DFT results

GGA-PBE run on K3Cl2Br (space group I4/mmm) finished: shear modulus (Hill average) = 8.64 GPa, Young's modulus (Hill average) = 22.01 GPa, elastic constant C11 = 27.00 GPa, elastic constant C12 = 15.47 GPa, elastic constant C13 = 5.79 GPa
PBEsol+SOC run on thallous chloride (space group Fm-3m) finished: Poisson's ratio (Hill average) = 0.356, longitudinal speed of sound in a polycrystal = 2.312 km/s, transverse speed of sound in a polycrystal = 1.093 km/s, elastic Debye temperature = 115.9 K [experiment: TlCl (CsCl type, Pm-3m): Poisson's ratio = 0.324 (298 K, Hill average from single-crystal constants, ultrasonic pulse), transverse speed of sound = 1.147 km/s (300 K, Hill average from single-crystal constants, ultrasonic pulse); TlCl (Pm-3m): longitudinal speed of sound = 2.26 km/s (298 K), Debye temperature = 125 K (from elastic constants)]
PBE+D3(BJ) run on AuBr (space group P42/ncm), -2.25% uniaxial strain along [100], other dimensions held finished: calculated band gap = 1.4 eV
GGA-PBEsol run on Li2BeSiO4 (space group Pc) finished: volume = 9 Å³ per atom [experiment: volume = 8.88 Å³/atom (diffraction)]
LAK run on TaSbO5 (space group I4mm) finished: calculated band gap = 2.4 eV
GGA-PBE run on SnS2 (space group I-42d), +1.2% biaxial strain in the (001) plane finished: calculated band gap = 1.9 eV [experiment: unstrained SnS2 (2H, P-3m1): band gap = 2.2 eV (indirect)]
GGA-PBEsol run on Ga8SnGeO16 (space group P-1), (010) in-plane biaxial strain of -3% finished: volume = 11 Å³ per atom
HSE run on LiSbBr4 (space group P2/m), at a pressure of 1 GPa finished: calculated smallest direct gap = 2.673 eV
GGA-PBEsol run on RbV2O5 (space group Pmmn) finished: largest spin moment on one atom = 0.538 μB
DFT-LDA run on LuNbP2I2 (space group Pm), (100) in-plane biaxial strain of +3% finished: calculated band gap = 1.0 eV
GGA-PBE run on Hf2Ti3N5 (space group R-3m), (0001) in-plane biaxial strain of +2% finished: volume = 11 Å³ per atom
GGA-PBEsol run on WMo2TaSe8 (space group P-6m2) (remark: doubtful: it includes the strain energy of another functional's geometry) finished: formation energy = -0.7 eV per atom
GGA-PBE run on In2PAs (space group P213) finished: lattice constant a = 7.423 Å, density = 5.449 g/cm³, mean distance to the nearest neighbour = 2.597 Å
MACE-MPA-0 (machine-learned potential) run on BaCaZr2O6 (space group P4/mmm) finished: volume = 15 Å³ per atom
MACE-MPA-0 (machine-learned potential) run on CoTe (space group P63/mmc), +1.5% biaxial strain in the (0001) plane finished: energy relative to the unstrained cell = 5.235 meV/atom, mean in-plane stress, positive in tension = 3.086 GPa
GGA-PBE run on ZrGe2SiO8 (space group Amm2) finished: formation energy = -2.1 eV per atom
GGA-PBE run on HfCo2Si2 (space group I4/mmm) finished: density of states within about 0.2 eV of the Fermi level = 0.490 states/eV per atom
PET-OMat-S+D3(BJ) (machine-learned potential) run on GaAl7As8 (space group P-4m2), (001) in-plane biaxial strain of +1% finished: energy relative to the unstrained cell = 1.497 meV/atom, mean in-plane stress, positive in tension = 1.045 GPa
PET-OMat-S (machine-learned potential) run on rutile niobium(IV) oxide finished: volume = 12 Å³ per atom [experiment: NbO2 (I41/a): volume = 11.68 Å³/atom (diffraction)]
r²SCAN run on AlBNP (space group P3m1) finished: calculated smallest direct gap = 1.661 eV
PET-OMat-S (machine-learned potential) run on CoPtPd2Si4 (space group Pm) finished: lowest optical phonon at the zone centre (negative if imaginary) = 79.40 cm⁻¹
DFT-LDA run on ReRu9 (space group P-6m2), (0001) in-plane biaxial strain of +0.5% finished: strain normal to the (0001) plane = -0.262 %
r2SCAN+rVV10 run on BaBiO2Cl (space group Cmcm) finished: calculated smallest direct gap = 3.719 eV [experiment: band gap = 3.71 eV (powder, UV-vis diffuse reflectance)]
r²SCAN run on NbRhCoAg (space group Pmmm), (001) in-plane biaxial strain of +1% finished: density of states within about 0.2 eV of the Fermi level = 0.248 states/eV per atom, mean Fermi velocity = 3.907 10⁵ m/s, energy relative to the unstrained cell = 2.772 meV/atom, mean in-plane stress, positive in tension = 3.199 GPa
GGA-PBE run on YNi12B6 (space group R-3m) finished: largest spin moment on one atom = 0.000 μB
GGA-PBEsol run on Ce2HfO6 (space group Immm), +2% uniaxial strain along [100] finished: longest distance from O to its first shell of neighbours = 2.823 Å, mean transverse strain = -0.644 %
r²SCAN run on Ga3AsSb2 (space group P3m1), +3% (0001) biaxial strain, out-of-plane dimension fixed finished: mean distance to the nearest neighbour = 2.600 Å, shortest distance from As to its first shell of neighbours = 2.479 Å, longest distance from As to its first shell of neighbours = 2.623 Å
GGA-PBEsol run on NiCu (space group P-6m2) finished: formation energy = 0.0 eV per atom
PW91 run on Heusler FeCo2Si, (001) in-plane biaxial strain of +1% finished: net magnetic moment = 1.3 μB per atom [experiment: unstrained FeCo2Si (L2_1 Heusler, Fm-3m): saturation moment per atom = 1.492 μB (5 K, SQUID magnetometry)]
r²SCAN run on TaNbCo4 (space group P-6m2), spins ferromagnetic (remark: doubtful: it includes the strain energy of another functional's geometry) finished: formation energy = -0.1 eV per atom
SCAN run on B2 MgAg (space group Pm-3m) finished: volume = 18 Å³ per atom [experiment: volume = 17.64 Å³/atom (diffraction)]
HSE06@PBE run on AlNbC2 (space group P63mc) finished: calculated band gap = 1.3 eV